| Formula | Space group | Case | Functional | Remark | Result | experimental value |
|---|---|---|---|---|---|---|
| ScGeBi | No. 63 | - | r²SCAN | - | enthalpy of formation -0.40 eV/atom | - |
| Pt8Cu3Ag5 | No. 166 | (01-12) surface plane | r2SCAN+rVV10 | - | γ_surf 1.80 J/m^2 | - |
| LiSc8(NH)(NH2)3F20 | P1 | - | HSE | - | theoretical E_gap 4.94 eV | - |
| H2BPO5 | No. 1 | scheme: MBD, parts: layers | HSE06+TS (on r2SCAN+D4's structures) | - | HSE06+TS exfoliation energy 50.0 meV Å⁻² | - |
| Ba6CuSb2 | No. 189 | (11-20) surface plane | r²SCAN | - | γ_surf 0.38 J/m^2 | - |
| HfSiPO2N3 | No. 14 | - | r²SCAN | - | mass per unit volume 6.02 g/cm^3; decomposition energy (negative if stable) 89 meV/atom; cohesive energy per atom 6.16 eV/atom | - |
| BeZrI6 | Cm | Li on Be's site | r2SCAN+rVV10, against HSE06's band edges | relaxed again to a b axis 6% shorter than its try's | EA − EV 0.65 eV; distance of the deepest charge transition level from the closer band edge 0.65 eV | - |
| BaSe3S4 | No. 143 | - | HSE | - | theoretical E_gap 2.06 eV | - |
| Ag4Ga3AlTe8 | No. 81 | - | r2SCAN+rVV10 | - | mass per unit volume 5.81 g/cm^3; decomposition energy (negative if stable) 0 meV/atom; cohesive energy per atom 3.17 eV/atom | - |
| Nb2MnFeSi2 | No. 11 | - | r²SCAN | - | compression modulus 181 GPa | - |
| Sc2O3 | No. 62 | NSP calculation | r²SCAN | - | mass per unit volume 4.07 g/cm^3; cohesive energy per atom 7.07 eV/atom | Sc2O3 (Ia-3): density 3.88 g/cm³, cohesive energy 7.03 eV per atom (with the zero-point motion left in, extrapolated to 0 K, from enthalpies of formation and atomisation) |
| AlSi6 | No. 164 | - | r²SCAN | - | mean atomic volume 20.3 Å^3/atom | - |
| Mg11Ni24VO36 | No. 65 | - | r2SCAN+U | - | mass per unit volume 5.77 g/cm^3; decomposition energy (negative if stable) 20 meV/atom | - |
| Pd2AuAl | No. 123 | (102) surface plane | r²SCAN | - | work function φ 4.92 eV | - |
| CaCuSF | No. 129 | (102) surface plane | r²SCAN | - | VBM depth below vacuum 3.66 eV | - |
| MoGa2 | No. 63 | (010) surface plane | r²SCAN | - | hydrogen adsorption energy calculated with the r²SCAN functional -0.23 eV | - |